{"compound": "calcium titanate", "space_group": "P4mm, tetragonal", "method": "r²SCAN", "lattice constant a [Å]": 3.818, "lattice constant c [Å]": 4.029, "density [g/cm³]": 3.844, "mean distance to the nearest neighbour [Å]": 1.976, "shortest distance from Ti to another atom [Å]": 1.793, "experiment": "CaTiO3 (perovskite, orthorhombic, Pnma): density 4.01 g/cm³"}
{"compound": "alpha-Ti", "space_group": "P63/mmc", "method": "PBE", "lattice constant a [Å]": 2.938, "lattice constant c [Å]": 4.653, "density [g/cm³]": 4.569, "mean distance to the nearest neighbour [Å]": 2.879, "shortest distance from Ti to another atom [Å]": 2.879, "experiment": "a = 2.95, c = 4.7 Å (hcp (A3)), density 4.54 g/cm³ (α (hcp), 293 K)"}
{"compound": "copper", "method": "PBE", "lattice constant a [Å]": 3.634, "density [g/cm³]": 8.794, "mean distance to the nearest neighbour [Å]": 2.570, "experiment": "a = 3.615 Å (fcc), density 8960 kg/m³, or 8.96 g/cm³ (at STP)"}
{"compound": "Hf4CoCu", "space_group": "C2/m, monoclinic", "system": "+1.5% strain applied along the [010] axis", "method": "PBE", "lattice constant a [Å]": 11.18, "lattice constant b [Å]": 3.228, "lattice constant c [Å]": 6.377, "density [g/cm³]": 12.61, "mean distance to the nearest neighbour [Å]": 2.785, "shortest distance from Cu to its first shell of neighbours [Å]": 2.814}
{"compound": "InAlSb2", "space_group": "P-4m2", "system": "+2.4% uniaxial strain along [001]", "method": "PBEsol", "lattice constant a [Å]": 4.437, "lattice constant c [Å]": 6.453, "density [g/cm³]": 5.036, "mean distance to the nearest neighbour [Å]": 2.715, "shortest distance from Al to its first shell of neighbours [Å]": 2.685, "longest distance from Al to its first shell of neighbours [Å]": 2.685}
{"compound": "Co2Pd3Si10", "space_group": "I4/mmm", "method": "PBEsol", "lattice constant a [Å]": 3.820, "lattice constant c [Å]": 29.44, "density [g/cm³]": 5.550, "mean distance to the nearest neighbour [Å]": 2.379, "shortest distance from Co to its first shell of neighbours [Å]": 2.287, "longest distance from Co to its first shell of neighbours [Å]": 2.337}
{"compound": "LuGaO3", "space_group": "P6_3/mmc, hexagonal", "method": "PBEsol", "lattice constant a [Å]": 3.418, "lattice constant c [Å]": 11.56, "density [g/cm³]": 8.310, "mean distance to the nearest neighbour [Å]": 1.980, "shortest distance from Ga to its first shell of neighbours [Å]": 1.907, "longest distance from Ga to its first shell of neighbours [Å]": 1.973, "experiment": "LuGaO3 (phase not stated): density 8.8 g/cm³"}
{"compound": "ZrMoIr2Si2", "space_group": "Pmc2_1, orthorhombic", "system": "at 4 gigapascals", "method": "r²SCAN", "lattice constant a [Å]": 3.831, "lattice constant b [Å]": 7.244, "lattice constant c [Å]": 6.406, "density [g/cm³]": 11.72, "mean distance to the nearest neighbour [Å]": 2.472, "shortest distance from Zr to its first shell of neighbours [Å]": 2.715}
{"compound": "alpha-lithium iodate", "system": "+2% strain applied along the [0001] axis", "method": "PBEsol", "lattice constant a [Å]": 5.395, "lattice constant c [Å]": 5.164, "density [g/cm³]": 4.640, "mean distance to the nearest neighbour [Å]": 1.881, "shortest distance from I to its first shell of neighbours [Å]": 1.832, "longest distance from I to its first shell of neighbours [Å]": 1.832, "experiment": "unstrained LiIO3 (E2_3, P63): a = 5.48, c = 5.17 Å; unstrained LiIO3 (P63): density 4.502 g/cm³ (305 K)"}
{"compound": "Na3CuI4", "space_group": "R-3m, rhombohedral", "system": "at 1.5 gigapascals", "method": "PBE", "lattice constant a [Å]": 4.335, "lattice constant c [Å]": 43.49, "density [g/cm³]": 4.505, "mean distance to the nearest neighbour [Å]": 3.059, "shortest distance from I to its first shell of neighbours [Å]": 2.921, "longest distance from I to its first shell of neighbours [Å]": 3.169}
{"compound": "Ti5Nb", "space_group": "Pmmm", "method": "PBE", "lattice constant a [Å]": 2.948, "lattice constant b [Å]": 3.960, "lattice constant c [Å]": 8.955, "density [g/cm³]": 5.277, "mean distance to the nearest neighbour [Å]": 2.877, "shortest distance from Ti to its first shell of neighbours [Å]": 2.860}
{"compound": "As4S4TeSe", "space_group": "Imm2, orthorhombic", "system": "-1.5% strain applied along the [100] axis", "method": "r2SCAN+D3(BJ)", "lattice constant a [Å]": 6.201, "lattice constant b [Å]": 6.380, "lattice constant c [Å]": 14.07, "density [g/cm³]": 3.785, "mean distance to the nearest neighbour [Å]": 2.327, "shortest distance from As to its first shell of neighbours [Å]": 2.258}
{"compound": "Sc6InN7", "space_group": "R-3m", "method": "PBE", "lattice constant a [Å]": 3.220, "lattice constant c [Å]": 54.93, "density [g/cm³]": 4.873, "mean distance to the nearest neighbour [Å]": 2.265, "shortest distance from Sc to its first shell of neighbours [Å]": 2.243, "longest distance from Sc to its first shell of neighbours [Å]": 2.272}
{"compound": "CuAl7", "space_group": "C2/m, monoclinic", "system": "at 1.5 gigapascals", "method": "PBEsol", "lattice constant a [Å]": 9.644, "lattice constant b [Å]": 5.588, "lattice constant c [Å]": 4.782, "density [g/cm³]": 3.447, "mean distance to the nearest neighbour [Å]": 2.738, "shortest distance from Cu to its first shell of neighbours [Å]": 2.720}
{"compound": "δ-H3AlO3", "system": "-1% (001) biaxial strain", "method": "PBE", "lattice constant a [Å]": 5.065, "lattice constant b [Å]": 5.105, "lattice constant c [Å]": 7.305, "density [g/cm³]": 2.743, "mean distance to the nearest neighbour [Å]": 1.126, "shortest distance from H to its first shell of neighbours [Å]": 0.987, "experiment": "H3AlO3 (P212121): a = 5.063 Å (neutron diffraction, on the paper's own axes); unstrained H3AlO3 (hexagonal AH3): density 2.42 g/cm³"}
{"compound": "CdZnMo2O8", "space_group": "P2", "system": "-0.8% biaxial strain in the (100) plane", "method": "PBEsol", "lattice constant a [Å]": 4.873, "lattice constant b [Å]": 5.794, "lattice constant c [Å]": 4.899, "density [g/cm³]": 5.975, "mean distance to the nearest neighbour [Å]": 1.866, "shortest distance from Zn to its first shell of neighbours [Å]": 2.007}
{"compound": "RuCo2NiSi8", "space_group": "C2/m, monoclinic", "system": "+2% (100) biaxial strain", "method": "r²SCAN", "lattice constant a [Å]": 12.56, "lattice constant b [Å]": 3.863, "lattice constant c [Å]": 6.771, "density [g/cm³]": 5.161, "mean distance to the nearest neighbour [Å]": 2.321, "shortest distance from Co to its first shell of neighbours [Å]": 2.283}
{"compound": "barium zinc fluoride", "space_group": "R-3m, rhombohedral", "system": "at 10 gigapascals", "method": "PBEsol", "lattice constant a [Å]": 3.977, "density [g/cm³]": 5.753, "mean distance to the nearest neighbour [Å]": 2.161, "shortest distance from Ba to its first shell of neighbours [Å]": 2.506, "longest distance from Ba to its first shell of neighbours [Å]": 2.547, "change in volume [%]": -9.546}
{"compound": "ZnGeTi2O6", "space_group": "R3, rhombohedral", "method": "r²SCAN", "lattice constant a [Å]": 5.139, "lattice constant c [Å]": 14.50, "density [g/cm³]": 4.951, "mean distance to the nearest neighbour [Å]": 1.921, "shortest distance from O to its first shell of neighbours [Å]": 1.878, "longest distance from O to its first shell of neighbours [Å]": 2.083}
{"compound": "AgCu11Al4", "space_group": "P-4m2, tetragonal", "system": "+1.5% (001) biaxial strain", "method": "PBE", "lattice constant a [Å]": 3.745, "lattice constant c [Å]": 14.91, "density [g/cm³]": 7.263, "mean distance to the nearest neighbour [Å]": 2.612, "shortest distance from Cu to its first shell of neighbours [Å]": 2.604, "longest distance from Cu to its first shell of neighbours [Å]": 2.745}
{"compound": "Fe2PbSb3O8", "space_group": "Ama2, orthorhombic", "method": "PBE+U", "lattice constant a [Å]": 6.153, "lattice constant b [Å]": 12.22, "lattice constant c [Å]": 12.25}
{"compound": "Ag3SbAs2Cl2", "space_group": "Fmm2, orthorhombic", "system": "at 3 gigapascals", "method": "PBEsol", "lattice constant a [Å]": 9.489, "lattice constant b [Å]": 10.47, "lattice constant c [Å]": 6.304, "density [g/cm³]": 7.067, "mean distance to the nearest neighbour [Å]": 2.618, "mean distance from the Ag site to its first shell of neighbours [Å]": 2.810}
{"compound": "TiSiC2", "space_group": "P3m1, trigonal", "method": "PBE", "lattice constant a [Å]": 3.249, "lattice constant c [Å]": 5.158, "density [g/cm³]": 3.521, "mean distance to the nearest neighbour [Å]": 1.926, "shortest distance from Si to its first shell of neighbours [Å]": 1.889, "longest distance from Si to its first shell of neighbours [Å]": 1.944}
{"compound": "PbVCSn", "space_group": "Pmm2, orthorhombic", "method": "PBE+D3(BJ)", "lattice constant a [Å]": 3.138, "lattice constant b [Å]": 3.276, "lattice constant c [Å]": 8.302, "density [g/cm³]": 7.567, "mean distance to the nearest neighbour [Å]": 2.237}